According to r2SCAN+U, V$_{3}$Cs$_{5}$F$_{11}$ in C2/m, No. 12 has a theoretical E$_{g}$^dir of 2.17 eV.
According to DFT-HSE06, Rb$_{3}$Te$_{2}$S in P$\bar{6}$2m, No. 189 has a theoretical E$_{g}$^dir of 1.74 eV.
According to DFT-HSE06, chalcopyrite CuAlS2 in I-42d has a theoretical E$_{g}$^dir of 3.17 eV. In the lab, it shows a band gap of 3.49 eV (300 K, optical).
According to DFT-r2SCAN, In$_{4}$KS$_{5}$ in C2/m, No. 12 has a theoretical E$_{g}$^dir of 0.93 eV.
According to DFT-HSE06, Bi$_{2}$HoO$_{4}$Cl in P4/mmm, No. 123 (remark: 4f levels left out) has a theoretical E$_{g}$^dir of 2.74 eV.
At the DFT-HSE06 level, HfN$_{2}$ in P6$_{3}$/mmc, No. 194 shows a theoretical E$_{g}$^dir of 2.25 eV.
At the DFT-HSE06 level, Li2Be(NH2)4 in C2 shows a theoretical E$_{g}$^dir of 4.47 eV and a density of 1.22 g/cm3.
According to PBE0, GeSiH$_{2}$Cl$_{6}$ in Pmn2$_{1}$, No. 31 has a theoretical E$_{g}$^dir of 7.45 eV and a density of 1.57 g/cm3.
At the DFT-HSE06 level, Ta$_{2}$LiNaO$_{6}$ in P$\bar{3}$1m, No. 162 shows a theoretical E$_{g}$^dir of 5.86 eV.
At the DFT-HSE06 level, SrLi$_{2}$GeSe$_{4}$ in I$\bar{4}$2m, No. 121 shows a theoretical E$_{g}$^dir of 2.22 eV.
According to DFT-HSE06, Bi$_{2}$Ge$_{2}$Te$_{3}$Se$_{2}$ in P$\bar{3}$m1, No. 164 has a theoretical E$_{g}$^dir of 1.10 eV.
At the DFT-HSE06 level, CuKS in Pnma, No. 62 shows a theoretical E$_{g}$^dir of 2.92 eV.
At the HSEsol level, SnCuLiBr$_{6}$ in R3, No. 146 shows a theoretical E$_{g}$^dir of 1.80 eV, a density of 4.66 g/cm3 and a decomposition energy (negative if stable) of 65 meV atom⁻¹.
At the DFT-HSE06 level, CsMnI3 in P63/mmc shows a theoretical E$_{g}$^dir of 3.88 eV.
According to HSE06+D3, Fe$_{2}$O$_{3}$ in C2/m, No. 12 has a theoretical E$_{g}$^dir of 3.20 eV and a density of 4.90 g/cm3. As measured, Fe2O3 (corundum, R-3c) has a smallest direct gap of 2.58 eV (photoelectrochemical spectral response). As measured, Fe2O3 (haematite, R-3c) has a density of 5.3 g/cm³ (specific gravity).
At the r2SCAN+U level, Co$_{2}$BaO$_{4}$ in P2$_{1}$/m, No. 11 shows a theoretical E$_{g}$^dir of 2.82 eV.
At the DFT-HSE06 level, CaSrBr$_{4}$ in R$\bar{3}$m, No. 166 shows a theoretical E$_{g}$^dir of 5.62 eV.
At the r2SCANh level, CuSrTeF in P4/nmm, No. 129 shows a theoretical E$_{g}$^dir of 2.51 eV, a density of 5.97 g/cm3 and a decomposition energy (negative if stable) of -7 meV atom⁻¹.
According to DFT-HSE06, Bi$_{2}$O$_{2}$Te in P$\bar{3}$m1, No. 164 has a theoretical E$_{g}$^dir of 1.81 eV.
At the DFT-HSE06 level, Tm(OH)3 in R3c (remark: 4f levels left out) shows a theoretical E$_{g}$^dir of 6.21 eV.
At the DFT-r2SCAN level, CaLiPO$_{4}$ in P31c, No. 159 shows a theoretical E$_{g}$^dir of 5.80 eV.
According to r2SCAN+D3, (CH$_{4}$N$_{2}$)(C$_{2}$N$_{2}$S$_{4}$) in P1, No. 1 has a theoretical E$_{g}$^dir of 2.58 eV.
At the HSEsol level, YKSiS$_{4}$ in P2$_{1}$, No. 4 shows a theoretical E$_{g}$^dir of 3.83 eV, a density of 2.79 g/cm3 and a decomposition energy (negative if stable) of -41 meV atom⁻¹.
At the r2SCAN+rVV10 level, Mn$_{3}$Rb$_{2}$Te$_{4}$ in Ibam, No. 72 shows a theoretical E$_{g}$^dir of 1.96 eV.